Within DFT-PBE, the Be-Fe-Co-Zn compound Be$_3$FeCoZn$_3$ (P-4m2) is found to have a density of states within about 0.4 eV of the Fermi level of 0.483 states/eV per atom, a spin polarisation near the Fermi level of -10.08 % and a largest spin moment on one atom of 1.754 μB.
The (001) surface of NiB (Cmcm) (10.4 Å film) was studied in DFT-PBEsol, where its work function equals 5.27 eV.
Within MACE-MPA-0 (machine-learned potential), TlBiSe2 (R-3m) is found to have a volume of 31.1 Å³/atom.
a (0001)-oriented beta-trisilicon tetranitride surface (P6$_3$/m) (7.3 Å thick) was studied in RPBE+D3(BJ), where its ionization energy equals 5.88 eV.
the Y-Hf-Zr-Ti compound YHfZrTi (Cm) was studied in TPSS, where its density of states within about 0.4 eV of the Fermi level equals 1.200 states/eV per atom.
Within DFT-PBE, ordered Ga$_{0.5}$Al$_{0.5}$P (P-4m2) is found to have a shear modulus (Hill average) of 48.87 GPa, a Young's modulus (Hill average) of 121.8 GPa, an elastic constant C11 of 153.8 GPa, an elastic constant C12 of 28.67 GPa, an elastic constant C13 of 56.98 GPa and an elastic constant C33 of 125.1 GPa.
Within DFT-PBE, rutile hafnium(IV) oxide is found to have a volume of 12.9 Å³/atom. Experiment gives HfO2 (P21/c) a volume of 11.53 Å³/atom (diffraction).
Within SevenNet-l3i5 (machine-learned potential), ordered Ge$_{0.5}$Si$_{0.5}$O$_2$ (I4$_1$/amd) is found to have a volume of 9.5 Å³/atom.
The (11-20) facet of vanadium molybdenum nitride (VMoN$_2$) (P-6m2) (4.2 Å thick) was studied in PET-MAD-S 1.6 (machine-learned potential), where its surface energy equals 3.03 J/m2.
Within PBE+D2, Al$_8$C$_4$S$_3$O (R3m) (remark: doubtful: it includes the strain energy of another functional's geometry) is found to have a formation energy of -0.67 eV/atom.
ordered Sn$_{0.5}$Ge$_{0.5}$O$_2$ (I-4m2) was studied in DFT-PBE (remark: doubtful), where its mean electronic relative permittivity equals 4.339 and its long-wavelength refractive index (mean over directions) equals 2.083.
Within PET-OMat-S (machine-learned potential), the (11-20) facet of chromium manganese telluride (CrMnTe$_2$) (P-3m1) (4.2 Å thick) is found to have a surface energy of 0.24 J/m2.
Within DFT-r2SCAN, Se substituting for P (site 3 of 3) in Ga2PAs (C2) (1 in 9) (remark: doubtful: it includes the strain energy of another functional's geometry) is found to have a substitution energy of 0.68 eV.
Within DFT-PBE, a (10-10)-oriented 2H delafossite AuAlO$_2$ surface (10.2 Å thick) is found to have a mean distance to the nearest neighbour of 1.964 Å, a distance between the film's outermost nuclei of 9.484 Å and a shortest distance between two atoms of 1.846 Å.
Within DFT-PBEsol, CrF$_2$ (chromous fluoride) (P2$_1$/c) (ε$_{biaxial}$ = -1.2%, strain plane (100)) is found to have a largest spin moment on one atom of 3.017 μB. As measured, unstrained CrF2 (monoclinic distorted rutile, P21/c) has an ordered moment of 3.6 μB (for Cr, neutron powder diffraction).
Within DFT-r2SCAN, N-site C in ZrN (zirconium(III) nitride) (P6$_3$/mmc) (C doping level: 5.56%) is found to have a lattice constant a of 3.193 Å, a lattice constant c of 5.493 Å, a mean distance from the doped site to its 6 nearest neighbours of 2.294 Å and a change in volume per atom of 0.464 %.
A neutral Te antisite on the Bi site (site 2 of 3) in a sheet of Bi$_3$SbSe$_2$Te$_4$ (20-atom simulation cell) was studied in PBE+D3(BJ) (remark: doubtful), where its net spin moment of the cell equals 0.427 μB and its largest spin moment on one atom equals 0.131 μB.
Within DFT-PBE, a neutral Ga self-interstitial in indium gallium arsenide (In$_6$GaAs$_7$) (P1) (vs. pure elements, 28 atoms/cell) (remark: doubtful: it includes the strain energy of another functional's geometry) is found to have a formation energy of 2.15 eV.
Within PET-OMat-S+D3(BJ) (machine-learned potential), CdHg$_3$Sb$_4$S$_8$Cl$_4$ (Pm) is found to have a volume of 23.4 Å³/atom.
Within PBE+D3(BJ), the (1 0 0) facet of RbGeCl$_3$ (rubidium germanium trichloride) (P2$_1$/m) (5.5 Å thick) is found to have an ionization energy of 6.22 eV.
a (1 0 0)-oriented ordered W$_{0.5}$Mo$_{0.5}$Si$_2$ surface (C2/m) (4.1 Å thick) was studied in DFT-r2SCAN (remark: doubtful: it includes the strain energy of another functional's geometry), where its surface energy equals 2.37 J/m2.
Within PET-OMat-S (machine-learned potential), AlB$_3$P$_2$Sb$_2$ (Pm) is found to have a volume of 17.0 Å³/atom.
a (1 1 0)-oriented beta-thorium chloride surface (9.0 Å thick) was studied in HSEsol (remark: doubtful: the k-points may have missed a band edge, or a crossing of bands), where its calculated band gap equals 5.33 eV.
Within BLYP, the (111) surface of VPt3 (Pm-3m) (8.9 Å film) (remark: doubtful: it includes the strain energy of another functional's geometry) is found to have a surface energy of 1.18 J/m2.